First-principles data

La3Cu [Pnma] was studied in PET-MAD-S 1.6 (machine-learned potential), where its cell volume per atom equals 30 Å3/atom.

Nb2Mo3Se10 [Cm] (-1.2% (001) biaxial strain) was studied in rVV10, where its cell volume per atom equals 21 Å3/atom.

Within r2SCAN+D3(BJ), InGa3Al4Se8 [P3m1] is found to have a cell volume per atom of 25 Å3/atom.

NiSiP2 [P-4m2] (C222 atomic arrangement) was studied in PET-OMat-S (machine-learned potential), where its cell volume per atom equals 17 Å3/atom.

Within rev-vdW-DF2, CrMo2O8 [P-3m1] is found to have a cell volume per atom of 15 Å3/atom.

Within r2SCAN+D3(BJ), C10H4N4S4 [P21/c] is found to have a cell volume per atom of 13 Å3/atom. In the lab, C10H4N4S4 (P21/c) shows a volume of 13.06 Å³/atom (291 K, diffraction).

IrPt [Pm-3m] was studied in PBEsol, where its cell volume per atom equals 15 Å3/atom.

Zr2MoSi2 [C2/m] was studied in PBEsol, where its cell volume per atom equals 17 Å3/atom.

ThCuNO [P4/nmm] was studied in PBEsol, where its cell volume per atom equals 13 Å3/atom.

Sn3S2Te [P-3m1] was studied in optB86b-vdW, where its cell volume per atom equals 27 Å3/atom.

Within EAM (force field), Co4Cu3 [R-3m] is found to have a cell volume per atom of 11 Å3/atom.

InAlAs2 [P3m1] was studied in GFN1-xTB (tight binding), where its cell volume per atom equals 24 Å3/atom.

C2ZnN2S2 [C2/m] (at a pressure of 0.5 GPa) was studied in LDA, where its cell volume per atom equals 15 Å3/atom.

NiNb2Se6 [C2/m] was studied in rVV10, where its cell volume per atom equals 22 Å3/atom.

C4H6N2S3 [P21/c] was studied in r2SCAN+D3(BJ) (remark: doubtful: the cell isn't fully relaxed), where its cell volume per atom equals 12 Å3/atom. As measured, it has a volume of 12.83 Å³/atom (295 K, diffraction).

Zr2MoTe6 [C2/m] was studied in rev-vdW-DF2, where its cell volume per atom equals 28 Å3/atom.

Within PET-OMAD-S (machine-learned potential), HfZr2Pt4As4 [I-42m] is found to have a cell volume per atom of 20 Å3/atom.

Cd4MgHgSe4Te2 [Pmm2] (at a pressure of 6 GPa) was studied in PET-OMat-S (machine-learned potential), where its cell volume per atom equals 28 Å3/atom.

Within r²SCAN, CoPtPdSi3 [P4mm] (at a pressure of 5 GPa) is found to have a cell volume per atom of 13 Å3/atom.

Sc3AlN4 [P2/m] (+1.5% (100) biaxial strain) was studied in r²SCAN, where its cell volume per atom equals 11 Å3/atom.

Within r²SCAN, Nb3MoCo3Al [P-6m2] is found to have a cell volume per atom of 14 Å3/atom.

Within PBEsol, HfNbGe2 [P-6m2] (at 5 GPa) is found to have a cell volume per atom of 18 Å3/atom.

HfTiNbSn [P4mm] was studied in PBEsol, where its cell volume per atom equals 19 Å3/atom.

YAuO2 [P63/mmc] (uniaxial [11-20] strain of +1.5%) was studied in PET-OMAD-S+D3(BJ) (machine-learned potential), where its cell volume per atom equals 16 Å3/atom.